Calculated properties

Calculations on BaRh$_{3}$Ge$_{2}$ (P6/mmm, hexagonal) with HSEsol yield a calculated energy band gap of 0.0 eV.

With hybrid DFT (HSE06), we obtain for Ti$_{4}$Co$_{3}$IrGe$_{4}$ (Pm, monoclinic) a calculated energy band gap of 0.0 eV.

Calculations on the (001) surface of GeSiO4 (P-421m) (11.2 Å film) with PBE0@PBE yield a calculated energy band gap of 3.7 eV.

With optB88-vdW, we obtain for InBiS (C2/m) a calculated energy band gap of 0.6 eV.

With DFT (r2SCAN), we obtain for hcp Al (P63/mmc) a calculated energy band gap of 0.0 eV. When Al (phase not stated) is measured, the band gap is 0 eV (a metal, no gap).

Calculations on the (10$\bar{1}$0) surface of Ca$_{2}$Pd$_{6}$As$_{3}$ (P$\bar{6}$2m, hexagonal) (6.3-Å-thick slab) with HSEsol yield a calculated energy band gap of 0.0 eV.

Calculations on a freestanding sheet of monoclinic Ga4TeSeS2 (No. 6) (thickness 1 layer) with evGW0@PBEsol yield a calculated energy band gap of 3.1 eV.

With PBEsol+DMFT, we obtain for a sheet of Nb3Br8 (P-3m1) (2 layers) a calculated energy band gap of 0.0 eV. In experiments on bulk Nb3Br8 (layer-dimerized low-temperature phase, R-3m), the optical gap is 0.37 eV (single crystal, FTIR transmission spectroscopy).

With hybrid DFT (HSE06), we obtain for the (10$\bar{1}$0) surface of La$_{3}$IrNi$_{2}$Sn$_{3}$ (P$\bar{6}$2m, hexagonal) (19.2-Å-thick slab) a calculated energy band gap of 0.0 eV.

Calculations on FePd$_{2}$SeS (Ima2, orthorhombic) with DFT (r2SCAN) yield a calculated energy band gap of 0.0 eV.

Calculations on LaRhNiSi$_{2}$ (P4/nmm, tetragonal) with hybrid DFT (HSE06) yield a calculated energy band gap of 0.0 eV.

With DFT-PBEsol, we obtain for Ti4SbN2S (P-6m2) a calculated energy band gap of 0.0 eV.

Calculations on the (001) surface of Nb$_{2}$Sn (I4/mmm, tetragonal) (4.5-Å-thick slab) with MVS yield a calculated energy band gap of 0.0 eV.

Calculations on a 2D sheet of CoAlCl$_{6}$ (C2, monoclinic) (layer count 3) with GW (G0W0 from r²SCAN) yield a calculated energy band gap of 4.3 eV.

Calculations on the (100) surface of La$_{5}$Ga$_{2}$ (C2/c, monoclinic) (8.0-Å-thick slab) with DFT-PBEsol yield a calculated energy band gap of 0.0 eV.

Calculations on the (100) surface of ScRhCoSi2 (I-4m2) (7.7 Å film) with optPBE-vdW yield a calculated energy band gap of 0.0 eV.

With hybrid DFT (HSE06), we obtain for the rhombohedral Mn2AuN (11-20) surface (No. 166) (t_film = 4.3 Å) a calculated energy band gap of 0.0 eV.

With SCAN+rVV10, we obtain for NaCuS (Cmcm, orthorhombic) a calculated energy band gap of 0.7 eV.

Calculations on the (001) surface of CoPt$_{2}$ (Cmcm, orthorhombic) (5.7-Å-thick slab) with DFT (LDA) yield a calculated energy band gap of 0.0 eV.

With HISS, we obtain for MnAu$_{2}$Ag$_{6}$ (P$\bar{1}$, triclinic) a calculated energy band gap of 0.0 eV.

Calculations on LuNi (Pnma, orthorhombic) with SOGGA yield a calculated energy band gap of 0.0 eV.

With hybrid DFT (HSE06), we obtain for the (110) surface of VWGeSi$_{3}$ (P4mm, tetragonal) (9.0-Å-thick slab) a calculated energy band gap of 0.0 eV.

Calculations on CoCu5Sn6 (R-3) with rVV10 yield a calculated energy band gap of 0.0 eV.

With r²SCAN+rVV10, we obtain for the (100) surface of CoNi$_{2}$Zn (I4/mmm, tetragonal) (5.3-Å-thick slab) a calculated energy band gap of 0.0 eV.